According to GGA-PBEsol, NbTi₃C₂Si₂ (space group Pmm2) has a volume per atom of 13 Å³/atom.

According to SevenNet-l3i5 (machine-learned potential), hexagonal close-packed zinc metal (biaxial ε∥ = +2.25%, (11-20) plane) has a strain energy per atom of 3.752 meV/atom and an average in-plane stress (tensile positive) of 1.708 GPa.

At the PET-MAD-S 1.6 (machine-learned potential) level, GeSi₃O₈ (space group C2/m) (biaxial ε∥ = +3%, (100) plane) shows a strain energy per atom of 25.14 meV/atom and an average in-plane stress (tensile positive) of 16.13 GPa.

According to GGA-PBE, Li6CTe (space group P-6m2) has a volume per atom of 16 Å³/atom.

According to GGA-PBEsol, O3-sodium cobalt oxide has a minimum optical phonon frequency ω_min at the Γ point (imaginary modes negative) of 197.8 cm^-1.

At the GGA-PBEsol level, MnMoPAs (space group P3m1) (remark: not the ground state) shows a crystallographic density Dx of 7.613 g cm⁻³, an average distance from each atom to its closest neighbor of 2.359 angstrom, a cell length a of 3.228 angstrom, a lattice parameter c of 6.205 angstrom and a ⟨d⟩ from the Mo site to its 6 NNs of 2.503 angstrom.

At the r²SCAN level, Th₂CeO₆ (space group Immm) (uniaxial [001] strain of +1.6%, laterally clamped) (remark: doubtful) shows a hole effective mass mh* harmonically averaged over directions of 1.328 m_e.

At the DFT-LDA level, NbSiC₂ (space group P3m1) (remark: doubtful: it includes the strain energy of another functional's geometry) shows a formation energy from the elements of 0.0 eV/atom.

According to SevenNet-0+D3(BJ) (machine-learned potential), HfZrGe₂O₈ (space group I-4m2) has an incompressibility of 199 GPa.

According to r²SCAN, Hf₂TiVO₈ (space group C2/m) (remark: doubtful: it includes the strain energy of another functional's geometry) has a formation energy from the elements of -3.4 eV/atom.

At the DFT-LDA level, scandium monotelluride (space group P6₃/mmc) (remark: doubtful: the average over energy may be far from the value at the Fermi level itself, and can even change the other way) shows an average DOS within approximately ±0.2 eV of the Fermi level of 0.542 states/eV per atom.

According to GFN1-xTB (tight binding), SnSi3 (space group P-4m2) has a volume per atom of 24 Å³/atom.

According to HSE06@PBE, NaYC₂O₆ (space group C2) (+0.8% axial strain in the [100] direction) has a theoretical Eg of 6.8 eV.

According to PBE+U, RbCoZn₃F₉ (space group P1) has a cell length a of 7.310 angstrom, a cell length b of 7.310 angstrom and a lattice parameter c of 11.31 angstrom.

At the PET-MAD-S 1.6+D3(BJ) (machine-learned potential) level, Be4I5Br3 (space group P1) (-1% biaxial strain in the (001) plane) shows a strain energy per atom of 0.396 meV/atom and an average in-plane stress (tensile positive) of -0.200 GPa.

According to GGA-PBE, magnesium dihydride (space group P4₂/mnm) (16 GPa) has a minimum optical phonon frequency ω_min at the Γ point (imaginary modes negative) of -304.9 cm^-1.

According to AM05, α-mercury(I) molybdate (space group C2/c) has a theoretical min. direct gap of 1.706 eV.

According to SevenNet-l3i5 (machine-learned potential), CrTiCN (space group R3m) (under biaxial strain of -3% in the (0001) plane, other dimensions fixed) has a strain energy per atom of 31.98 meV/atom and an average in-plane stress (tensile positive) of -13.71 GPa.

At the r²SCAN level, yttrium monophosphide (space group P6₃/mmc) (remark: doubtful: it includes the strain energy of another functional's geometry) shows a total energy with respect to the NaCl-type structure of 246.5 meV/atom.

At the r²SCAN level, LiAg₃Pd₂H₄ (space group Amm2) (+1% axial strain in the [100] direction) shows a cell length a of 4.614 angstrom, a cell length b of 4.570 angstrom, a lattice parameter c of 10.68 angstrom, a crystallographic density Dx of 8.075 g cm⁻³, an average distance from each atom to its closest neighbor of 1.813 angstrom and a shortest bond length from Pd to its first coordination sphere of 1.677 angstrom.

At the rev-vdW-DF2 level, zinc-blende InP (space group F-43m) (+2% biaxial strain in the (001) plane, other dimensions held) shows a minimum optical phonon frequency ω_min at the Γ point (imaginary modes negative) of 272.8 cm^-1.

According to PET-OMat-S (machine-learned potential), CaNiGeH (space group P4/nmm) (biaxial ε∥ = +0.5%, (100) plane) has a volume per atom of 15 Å³/atom. Measurements on unstrained CaNiGeH (P4/nmm) find a volume of 15.56 Å³/atom (diffraction).

According to PET-OMat-S (machine-learned potential), TiVO3 (space group R-3) (+2% biaxial strain in the (11-20) plane) has a strain energy per atom of 6.566 meV/atom and an average in-plane stress (tensile positive) of 4.747 GPa.

At the GFN1-xTB (tight binding) level, SiGe (space group P6₃/mmc) shows a volume per atom of 19 Å³/atom.